CoNiMn₂ (P4/mmm) by rMS-RPBEl -> density of states within about 0.4 eV of the Fermi level 0.498 states/eV per atom, spin polarisation near the Fermi level 64.05 %, largest spin moment on one atom 3.422 μB
Fe₂Co₂Pd (I4/mmm) by EAM (force field) -> volume 12.0 Å³ per atom
Ba₄CuAu₃As₄ (Imm2) by r²SCAN -> mean distance from Au to its 3 nearest neighbours 2.634 Å
delafossite CuInO2 (R-3m) by r²SCAN -> lattice constant a 3.307 Å, lattice constant c 17.32 Å [observed: a = 3.29, c = 17.39 Å (3-layer polytype, powder)]
Co2AgAl (P3m1), (11-20) surface, 8.1 Å film by r²SCAN -> work function 4.33 eV
TiSn₃S₇Se (Pm), isolated sheet, 2-layer by r²SCAN+D3(BJ) -> cleavage energy 0.32 J/m²
Rh₄Cu (R-3m), (10-11)-oriented surface, 9.2-Å-thick slab by HSE12s (remark: doubtful) -> density of states within about 0.2 eV of the Fermi level 0.805 states/eV per atom
rock-salt PuSb, (0 0 1)-oriented surface, 12.3-Å-thick slab by GGA-PBEsol -> density of states within about 0.2 eV of the Fermi level 4.898 states/eV per atom, spin polarisation near the Fermi level 97.08 %, largest spin moment on one atom 4.915 μB
Ba2CaO3 (Immm) by SCAN+rVV10 -> calculated band gap 2.41 eV
ScTiIrNi (F-43m), (1 1 0)-oriented surface, 6.6-Å-thick slab by r²SCAN+rVV10 -> calculated band gap 0.00 eV
AuInSb (P3m1), (11-20)-oriented surface, 10.1-Å-thick slab by SOGGA -> work function 4.42 eV
KNaPdSe₂ (Cmc2₁) by r²SCAN -> lattice constant a 3.770 Å, lattice constant b 11.47 Å, lattice constant c 11.60 Å
Ca₂LaRuO₆ (R-3), Co incorporated on the Ru sublattice (Co_{Ru}), on 1 of 4 sublattice sites by HSE06 (remark: doubtful) -> calculated widest gap near the Fermi level 1.355 eV, net spin moment of the cell 11 μB
ordered Sn₀.₅Ge₀.₅Te (Pmc2₁), isolated sheet, 1 ML by rVV10 -> calculated band gap 0.93 eV
ZrI₄ (C2/c), neutral Zr vacancy (V_{Zr}), 40-atom cell, Zr-rich growth conditions by r²SCAN+rVV10 (remark: doubtful: it includes the strain energy of another functional's geometry) -> defect formation energy 6.36 eV
Ni₃GeSi₂ (P2₁/m) by SevenNet-0 (machine-learned potential) -> energy of formation -0.37 eV per atom